| formula | symmetry | system | theory | result | experiment |
|---|---|---|---|---|---|
| Al<sub>2</sub>Ni | I4/mmm, tetragonal | +6.75% [001]/[100] shear strain | DFT (PBEsol) | average distance from each atom to its closest neighbor 2.486 Å; minimum distance from Al to its nearest neighbors 2.486 Å; longest Al–X distance (X = first-shell neighbor) 2.728 Å | - |
| Sn<sub>2</sub>CO<sub>2</sub> | - | 2D form | DFT (PBEsol) | lowest optical-branch frequency at the BZ center (negative for an imaginary mode) 107.4 1/cm | - |
| ordered Ge<sub>0.375</sub>Si<sub>0.625</sub> | Cm, monoclinic | - | DFT (PBEsol) | orientationally averaged effective hole mass (harmonic average) 0.167 m₀ | - |
| TiV2Si6 | C222 | - | DFT-LDA | density of states N(E) averaged over approximately E<sub>F</sub> ± 0.2 eV 0.326 states/eV per atom | - |
| ordered Ge<sub>0.75</sub>Si<sub>0.25</sub> | P6<sub>3</sub>mc, hexagonal | - | DFT (PBEsol) | lowest optical-branch frequency at the BZ center (negative for an imaginary mode) 49.83 1/cm | - |
| ordered Ga<sub>0.75</sub>Al<sub>0.25</sub>Sb<sub>0.5</sub>As<sub>0.5</sub> | P3m1, trigonal | - | DFT (PBEsol) | ΔH<sub>f</sub> -0.2 eV/atom | - |
| TiPbLa<sub>2</sub>O<sub>6</sub> | R-3, rhombohedral | - | SevenNet-0 (machine-learned potential) | B<sub>0</sub> 97 GPa | - |
| NiSi<sub>2</sub> | P-3m1, trigonal | - | DFT (PBEsol) | mass density 5.112 g/cm³; average distance from each atom to its closest neighbor 2.349 Å; lattice parameter along the a axis 2.851 Å; c lattice constant 5.300 Å; Si-site bond length averaged over the 3 nearest neighbours 2.349 Å | NiSi2 (Fm-3m): density = 4.83 g/cm³ |
| La3Al5CrO14 | C2 | - | PBE+U | lattice parameter along the a axis 14.17 Å; cell parameter along the b axis 8.125 Å; c lattice constant 5.028 Å; β (conventional cell) 90.80 deg | - |
| HfZnMgSiO<sub>6</sub> | R3, rhombohedral | - | MACE-MPA-0 (machine-learned potential) | single-crystal elastic constant C44 47.34 GPa; Poisson's ratio from the Hill-averaged bulk and shear moduli 0.295; longitudinal acoustic velocity (polycrystalline average) 6.159 km s⁻¹; v<sub>t</sub> (polycrystal) 3.320 km s⁻¹; θ<sub>D</sub> from elastic constants 506.9 K | - |
| Bi<sub>2</sub>Al<sub>2</sub>Li<sub>3</sub> | C2/m, monoclinic | (100) plane strained biaxially by -2.4%, remaining dimensions unchanged | DFT (PBEsol) | density of states N(E) averaged over approximately E<sub>F</sub> ± 0.2 eV 0.221 states/eV per atom; mean in-plane stress (negative in compression) -1.976 GPa | - |
| NaBS<sub>2</sub> | Pmc2<sub>1</sub>, orthorhombic | - | r2SCAN meta-GGA | mean atomic volume 22 A^3/atom | NaBS2 (R-3c): volume = 20.65 Å³/atom (diffraction) |
| Cr<sub>2</sub>CuScS<sub>4</sub> | P4/mmm, tetragonal | - | DFT (PBEsol) | magnetic moment 0.0 μ_B/atom | - |
| Mo4SSeTe6 | P3m1 | +3% biaxial strain in the (10-10) plane | rev-vdW-DF2 | mean atomic volume 25 A^3/atom | - |
| ZrHf<sub>2</sub>O<sub>6</sub> | I4/mmm, tetragonal | under 4 GPa | CHGNet 0.3.0 (machine-learned potential) | mean atomic volume 11 A^3/atom | - |
| Sn<sub>3</sub>Ge<sub>4</sub>Se<sub>4</sub>Te<sub>3</sub> | R3m, rhombohedral | +2.4% (0001) biaxial strain | SevenNet-0 (machine-learned potential) | mean atomic volume 29 A^3/atom | - |